{"compound": "IrRu3", "space_group": "#166", "method": "SevenNet-0 (machine-learned potential)", "average volume per atom [A^3/atom]": 14.2}
{"compound": "PdAuSn8", "space_group": "#21", "method": "GGA-PBEsol", "average volume per atom [A^3/atom]": 25.6}
{"compound": "ordered CdSe0.5Te0.5", "space_group": "#156", "system": "-1% uniaxial strain along [1-100]", "method": "PET-OMAD-S (machine-learned potential)", "average volume per atom [A^3/atom]": 31.1}
{"compound": "NaSbTe2", "space_group": "#156", "method": "GGA-PBEsol", "average volume per atom [A^3/atom]": 38.1}
{"compound": "In4Al2As3Sb3", "space_group": "P3m1", "system": "-0.8% uniaxial strain along [11-20]", "method": "GGA-PBEsol", "average volume per atom [A^3/atom]": 29.5}
{"compound": "Mg14AlCd", "space_group": "#187", "method": "PET-MAD-S 1.6 (machine-learned potential)", "average volume per atom [A^3/atom]": 21.9}
{"compound": "ordered Sc0.8In0.2N", "space_group": "#87", "system": "+2% biaxial strain in the (001) plane", "method": "PET-OMat-S+D3(BJ) (machine-learned potential)", "average volume per atom [A^3/atom]": 11.8}
{"compound": "zincblende MgTe", "system": "at 3 GPa", "method": "r2SCAN+SOC", "average volume per atom [A^3/atom]": 31.5, "experiment": "MgTe (P63mc) at ambient pressure: volume = 32.42 Å³/atom (diffraction)"}
{"compound": "CuInCl4", "space_group": "#65", "system": "at 6 GPa", "method": "GGA-PBEsol", "average volume per atom [A^3/atom]": 20.0}
{"compound": "ordered Ge0.625Si0.375", "space_group": "#156", "system": "+1% biaxial strain in the (0001) plane", "method": "AM05", "average volume per atom [A^3/atom]": 22.2}
{"compound": "tetragonal BaTiO3", "space_group": "P4mm", "system": "-1.5% biaxial strain in the (100) plane", "method": "LAK", "average volume per atom [A^3/atom]": 13.2, "experiment": "unstrained BaTiO3 (P4mm): volume = 12.81 Å³/atom (298 K, diffraction)"}
{"compound": "Ti4Ni4GeSi3", "space_group": "#6", "system": "at 12 GPa", "method": "MACE-MPA-0 (machine-learned potential)", "average volume per atom [A^3/atom]": 12.6}
{"compound": "Sr2HfTiO6", "space_group": "#38", "system": "+1% biaxial strain in the (001) plane", "method": "GGA-PBEsol", "average volume per atom [A^3/atom]": 13.1}
{"compound": "TiSi", "space_group": "#65", "method": "optB88-vdW", "average volume per atom [A^3/atom]": 14.7}
{"compound": "ordered Sn0.4Si0.1Ge0.5", "space_group": "#44", "system": "+3% uniaxial strain along [010]", "method": "rev-vdW-DF2", "average volume per atom [A^3/atom]": 28.5}
{"compound": "W2Mo2S7Se", "space_group": "#6", "system": "-0.8% biaxial strain in the (001) plane", "method": "r2SCAN+D3(BJ)", "average volume per atom [A^3/atom]": 18.0}
{"compound": "InGaO3", "space_group": "Cm", "system": "-2.4% biaxial strain in the (010) plane", "method": "r²SCAN", "average volume per atom [A^3/atom]": 11.7, "experiment": "unstrained InGaO3 (P63/mmc): volume = 11.42 Å³/atom (diffraction)"}
{"compound": "InB7P8", "space_group": "#25", "method": "r2SCAN+D3(BJ)", "average volume per atom [A^3/atom]": 17.2}
{"compound": "La2CoVO6", "space_group": "P21/c", "method": "PBE+U", "average volume per atom [A^3/atom]": 12.5}
{"compound": "BiSbSeTe2", "space_group": "#160", "system": "-2.4% uniaxial strain along [0001]", "method": "PBE+D3(BJ)", "average volume per atom [A^3/atom]": 30.2}
{"compound": "AlBAsSb", "space_group": "R3m", "system": "+1.5% biaxial strain in the (0001) plane", "method": "GGA-PBE", "average volume per atom [A^3/atom]": 22.1}
{"compound": "ordered Mg0.4Zn0.6O", "space_group": "#44", "method": "AM05", "average volume per atom [A^3/atom]": 12.0}
{"compound": "Sr2HfZrO6", "space_group": "#123", "method": "MACE-MPA-0 (machine-learned potential)", "average volume per atom [A^3/atom]": 14.5}
{"compound": "CuSe", "space_group": "Fm-3m", "method": "PBE+D3(BJ)", "average volume per atom [A^3/atom]": 16.2, "experiment": "CuSe (P63/mmc): volume = 19.31 Å³/atom (diffraction)"}